DFT results

r²SCAN gives Ba2PI [R-3m] (temperature: 300, carriers: electrons, doping: 19) an electron drift mobility along the second-best axis at T = 300 K from AMSET of 21 cm2/V·s, a ratio of POP to total scattering rate for electrons in the pristine crystal at T = 300 K of 98 %, a 1/τ_POP (electrons, pure crystal, 300 K) of 176.5 per ps, an AMSET-calculated mobility at 300 K for an electron concentration of 10¹⁹ cm⁻³ of 49 cm2/V·s, an AMSET n-type conductivity at 300 K for n = 10¹⁹ cm⁻³ of 79 S/cm and an AMSET-calculated best-axis power factor (PF) at 300 K, maximized over electron concentration of 21.4 μW/(cm K²).

HSE gives AgScSe2 [P-3m1] a theoretical band gap E_g of 1.53 eV.

r²SCAN gives Al_{i} in monoclinic Zr4N5 [No. 12] (remark: with one Zr atom pushed out of its site) an insertion voltage for a single Al atom of 0.16 V and an effective volume of one added aluminum atom of -5.3 Å^3.

B3LYP predicts that chalcopyrite-type CuPN2 has a magnetic moment per atom of 0.00 μ_B/atom.

In experiments on CaIrO3 (Cmcm), the saturation moment per atom is 0.008 μB (polycrystal, 5 K, SQUID magnetometry). r²SCAN predicts that CaIrO3 [Pnma] has a maximum local magnetic moment of 0.46 μB, a net magnetization of 0.20 T and an abs((N_↑ − N_↓)/(N_↑ + N_↓)) at E_F of 82 %.

HSE06+D3 gives orthorhombic CdSnAsP [No. 24] a magnetic moment per atom of 0.00 μ_B/atom.

r²SCAN predicts that Zn2Sn2SbP3 [C2] has a calculated density of 4.92 g/cm³, an energy relative to competing phases of 34 meV/atom and an atomisation energy per atom of 2.97 eV atom⁻¹.

r2SCAN, quasi-harmonic to first order predicts that cubic ordered VW0.5Mo0.5 [No. 225] has a mean linear thermal expansion coefficient at 300 K from r2SCAN of 6.4 ppm/°C, a mean α_L (r²SCAN, 300–1000 K) of 7.0 ppm/°C, a r2SCAN Grüneisen parameter γ at 300 K of 1.73 and a r2SCAN thermal pressure coefficient at 300 K of 4.66 MPa/K.

r²SCAN gives tetragonal Zr4CoBi2 [No. 140] a calculated density of 8.64 g/cm³, an energy relative to competing phases of 11 meV/atom, an atomisation energy per atom of 4.98 eV atom⁻¹ and a DOS at the Fermi level of 0.46 per eV per atom.

r²SCAN gives a (10-11)-oriented surface of trigonal SrAl2Si2 [No. 164] a work function Φ of 3.46 eV.

the study of doping limits (r2SCAN+rVV10, against HSE06's band edges) predicts that tetragonal ZnInGaSe4 [No. 82] has an n-type pinning energy below the CBM of 0.28 eV and a p-type Fermi-level pinning energy above the valence-band maximum of 0.68 eV.

G0W0 with spin-orbit coupling gives tetragonal Mg2HgCdS4 [No. 121] a theoretical band gap E_g of 3.11 eV.